Computed values

r2SCAN+rVV10 predicts that HIO (Pnma) has a magnetization M of 0.00 μ_B/atom.
r2SCAN+rVV10 predicts that MgNaPO<sub>4</sub> (Pca2<sub>1</sub>, no. 29) has a magnetization M of 0.00 μ_B/atom.
HSE06 gives TiCaF<sub>6</sub> (Fm-3m, no. 225) a calculated E<sub>gap</sub> of 7.06 eV.
r²SCAN gives ζ′-SnAu<sub>5</sub> an enthalpy of formation of -0.01 eV/atom. Experimentally, it has a formation enthalpy of -34.8 kJ/mol (ζ′, hcp).
r2SCAN+D4 gives SbN2F7 (Cm) an average volume per atom of 13.8 Å³ per atom.
r²SCAN gives TcAlSrO<sub>6</sub> (F-43m, no. 216) an enthalpy of formation of -2.31 eV/atom.
HSE06 predicts that SrGeTeO6 (P312) has a calculated E<sub>gap</sub> of 5.25 eV.
PET-OMAD, Reuss's bound at 300 K (on a structure that the potential relaxed and DFT didn't) gives GaAuZr (F-43m, no. 216) a K<sub>R</sub> (300 K, MLIP) of 124 GPa.
r2SCAN+rVV10 gives rock-salt YP an average volume per atom of 22.7 Å³ per atom. Measurements on YP (Fm-3m) find a volume of 22.69 Å³/atom (diffraction).
anisotropic Eliashberg theory in PBEsol predicts that Cu<sub>2</sub>BaGe<sub>2</sub> (I4/mmm, no. 139) has a superconducting transition temperature from anisotropic Eliashberg theory of 0.6 K.
r2SCAN+rVV10 predicts that AlAuLi<sub>2</sub>P<sub>2</sub> (Ibam, no. 72) has a ρ of 4.99 g/cm^3, a formation energy with respect to competing phases of 124 meV per atom and an E<sub>coh</sub> per atom of 3.53 eV/atom.
optB86b-vdW gives BiTlS<sub>2</sub> (P6<sub>3</sub>/mmc, no. 194) an enthalpy of formation of -0.47 eV/atom.
r²SCAN gives Sr<sub>14</sub>C<sub>38</sub>P<sub>7</sub> (P-3, no. 147) (wavelength: 633, thickness: 10) a 633 nm reflectivity contrast between light polarizations of 8 points.
r2SCAN+rVV10 gives KCs<sub>3</sub>HBr<sub>5</sub> (P6<sub>3</sub>/m, no. 176) an average volume per atom of 34.5 Å³ per atom.
r2SCAN+rVV10 predicts that ordered LiGa<sub>0.5</sub>Al<sub>0.5</sub>O<sub>2</sub> (P2<sub>1</sub>, no. 4) has an average volume per atom of 10.3 Å³ per atom.
the Bethe-Salpeter equation (on r2SCAN's bands) gives RbBH<sub>4</sub> (P4<sub>2</sub>/nmc, no. 137) a BSE binding energy of the lowest singlet exciton of 1.489 eV, an energy of the first bright exciton relative to the lowest singlet exciton of 46 meV, a total oscillator strength f<sub>tot</sub> of the first bright exciton of 2.39 per nm³ and an E(S<sub>1</sub>) − E(T<sub>1</sub>) of 477.9 meV.